First-principles data

Q: What does r²SCAN give for Y3Rh8Pt (space group R-3m, no. 166)?
A: The total DOS at the Fermi energy calculated with SOC is 0.78 per eV per atom and the cohesive energy with SOC is 5.62 eV atom⁻¹.

Q: What does GW (G0W0@r2SCAN) give for MgGeN2 (space group I-42d, no. 122)?
A: The computed min. direct gap is 4.43 eV, the VBM quasiparticle weight Z is 0.78, the CBM quasiparticle weight Z is 0.82, the computed band gap including spin-orbit coupling is 4.43 eV and the computed direct band gap with SOC is 4.43 eV.
In the lab, MgGeN2 (Pna21) shows a band gap of 4.28 eV (film, optical transmittance).

Task: estimate the r²SCAN result for Rb4NaNp3O12 (space group Im-3m, no. 229).
Answer: first-neighbor distance r(Np–O) 1.87 Å, first-neighbor distance r(Na–O) 2.46 Å and first-neighbor distance r(Rb–O) 3.06 Å

Task: estimate the r²SCAN result for Sr3CaZn (space group C2/m, no. 12).
Answer: volume per atom 45.6 Å³/atom

Task: estimate the r2SCAN shifted to the HSE06 gap result for LiCmO2 (space group P2_1/c, no. 14).
Answer: static index of refraction (electronic only) 2.06, electronic dielectric constant 4.22, index of refraction at 589 nm 2.10, double refraction at long wavelengths 0.019, birefringence at a wavelength of 589 nm 0.021 and Abbe number 36

Q: What does r²SCAN give for MgCuSn (space group P-62m, no. 189)?
A: The real part ε_1 of the complex permittivity for 633 nm light is -4.9 and the optical dielectric constant (imaginary part, 633 nm) is 22.

Task: estimate the r²SCAN result for ScH3 (space group Fm-3m, no. 225).
Answer: elastic stiffness C11 133 GPa, elastic stiffness C12 108 GPa and elastic stiffness C44 95.2 GPa

Q: What does r2SCAN+rVV10 give for USbS4 (space group C2/m)?
A: The heat of formation is -0.98 eV atom⁻¹.

Task: estimate the r2SCAN shifted to the HSE06 gap result for Eu2Mg3H10 (space group C2/m, no. 12).
Answer: static index of refraction (electronic only) 2.11, electronic dielectric constant 4.44, index of refraction at 589 nm 2.30, double refraction at long wavelengths 0.023, birefringence at a wavelength of 589 nm 0.036 and energy at which direct absorption first reaches 1 per micrometre 2.36 eV

Task: estimate the r²SCAN result for Ta2Pd9Te (space group P4/mmm, no. 123).
Answer: reflectance at a wavelength of 450 nm 55 %, reflectance at a wavelength of 550 nm 59 %, reflectance at a wavelength of 633 nm 58 % and reflectance at a wavelength of 650 nm 59 %

Q: What does r2SCAN+U give for Tl4Ni7(PO4)6 (space group Cm, no. 8)?
A: The magnetization M is 0.00 μ_B/atom.

Task: estimate the r2SCAN+rVV10 result for PbBrCl5 (space group C2/c, no. 15).
Answer: average Bader charge of Pb 1.69 e, average Bader charge of Br 0.20 e and average Bader charge of Cl -0.38 e

Q: What does r²SCAN give for TaRuRhCu (space group F-43m, no. 216)?
A: The imaginary part of the interband dielectric function at 0.5 eV is 76, the imaginary part of the interband dielectric function at 0.75 eV is 49, the imaginary part of the interband dielectric function at 1 eV is 13, the imaginary part of the interband dielectric function at 1.25 eV is 29, the imaginary part of the interband dielectric function at 1.5 eV is 32 and the imaginary part of the interband dielectric function at 2 eV is 20.

Q: What does r²SCAN give for LiRh3 (space group Imm2, no. 44)?
A: The free-carrier plasma frequency is 6.60 eV, the v_F,rms is 5.27 ×10⁵ m/s, the ρλ is 6.55 ×10⁻¹⁶ Ω m², the min. plasma freq. is 4.91 eV, the highest plasma frequency ω_p in any direction is 8.20 eV and the resistivity–mean free path product along the best axis is 4.64 ×10⁻¹⁶ Ω m².

Task: estimate the r2SCAN+rVV10 result for K2Pa2S5 (space group Cmce, no. 64).
Answer: principal EFG component V_zz at the K site -1.81 ×10²¹ V/m², EFG asymmetry parameter η at the K site 0.78, size of the K NMR quadrupolar coupling C_Q 2.64 MHz and frequency of the uppermost K NQR line 1.45 MHz

Task: estimate the r²SCAN result for Gd4Si2O7Se3 (space group I41/amd).
Answer: magnetization M 0.00 μ_B/atom

Task: estimate the r2SCAN+rVV10 result for La2MgN (space group R3m, no. 160).
Answer: first-neighbor distance r(La–N) 2.54 Å and smallest magnesium–magnesium separation d_min 3.66 Å

Task: estimate the r2SCAN+U result for FePtO4 (space group Cmmm, no. 65).
Answer: bare Drude plasma energy 2.40 eV, lowest principal unscreened plasma frequency 1.51 eV, lowest plasmon energy 1.09 eV, extent of the optically clear region above the plasmon energy 0.00 eV, percentage of solar radiation absorbed by an opaque slab 71 % and luminous transmittance T_lum for a 10 nm thin film 67 %

Q: What does r2SCAN+rVV10 shifted to the HSE06 gap give for RaPb5S6 (space group C2/m, no. 12)?
A: The computed excess of the optical onset over the energy gap is 0.24 eV, the energy at which direct absorption first reaches 10 per micrometre is 2.29 eV, the linear absorption coefficient (direct transitions, 589 nm) is 5.4 per μm and the ideal solar conversion efficiency of a 0.5 micron thick PV cell without phonon-assisted absorption is 23.7 %.

Task: estimate the r²SCAN result for MoO3 (space group Pc, no. 7).
Answer: elastic stiffness C11 58.4 GPa, elastic stiffness C12 -6.5 GPa, elastic stiffness C13 17.3 GPa, elastic stiffness C22 113 GPa, elastic stiffness C23 38.2 GPa and elastic stiffness C33 52.8 GPa

Q: What does r²SCAN give for Hf3Mn2Ga6 (space group Pmmn, no. 59)?
A: The heat of formation is -0.46 eV atom⁻¹.

Task: estimate the r2SCAN+rVV10 result for Cr2Se3S (space group P3m1, no. 156).
Answer: volume per atom 19.5 Å³/atom

Task: estimate the r²SCAN result for Zr5S2 (space group C2/c, no. 15).
Answer: real part ε_1 of the complex permittivity for 633 nm light 0.16 and optical dielectric constant (imaginary part, 633 nm) 25

Task: estimate the r2SCAN+U result for MnSc2TiO6 (space group R3).
Answer: computed min. direct gap 2.70 eV

Q: What does r²SCAN give for Y2MgPd4Ge3 (space group P-4m2)?
A: The heat of formation is -0.82 eV atom⁻¹.

Task: estimate the r²SCAN result for Mg2Pd5SnSi2 (space group P4/mbm, no. 127).
Answer: principal EFG component V_zz at the Mg site 1.00 ×10²¹ V/m², EFG asymmetry parameter η at the Mg site 0.93, size of the Mg NMR quadrupolar coupling C_Q 4.83 MHz, frequency of the uppermost Mg NQR line 1.29 MHz, principal EFG component V_zz at the Sn site 2.46 ×10²¹ V/m² and EFG asymmetry parameter η at the Sn site 0.00

Q: What does r²SCAN give for Sr8IrGa2 (space group C2/m, no. 12)?
A: The bare Drude plasma energy is 1.71 eV, the lowest principal unscreened plasma frequency is 1.34 eV, the lowest plasmon energy is 9.52 eV, the localised surface plasmon Q factor (−ε_1/ε_2) for 633 nm light is 0.19, the percentage of solar radiation absorbed by an opaque slab is 48 % and the luminous transmittance T_lum for a 10 nm thin film is 35 %.

Q: What does r²SCAN give for BaCuGa (space group P2_13, no. 198)?
A: The wavelength of the reflectance dip is 400 nm and the reflectance at the dip is 43 %.

Q: What does r2SCAN+rVV10 give for KMnP (space group P4/nmm, no. 129)?
A: The first-neighbor distance r(Mn–P) is 2.49 Å and the first-neighbor distance r(K–P) is 3.26 Å.

Task: estimate the r²SCAN result for Y2MgZn7 (space group P-4m2, no. 115).
Answer: ρ × λ (worst axis) 14.5 ×10⁻¹⁶ Ω m²

Task: estimate the r²SCAN result for Fe2CoSn (space group F-43m, no. 216).
Answer: incompressibility 154 GPa

Task: estimate the r2SCAN+rVV10 result for LaGaSe3 (space group C2/m, no. 12).
Answer: average Bader charge of La 1.88 e, average Bader charge of Ga 1.10 e and average Bader charge of Se -0.99 e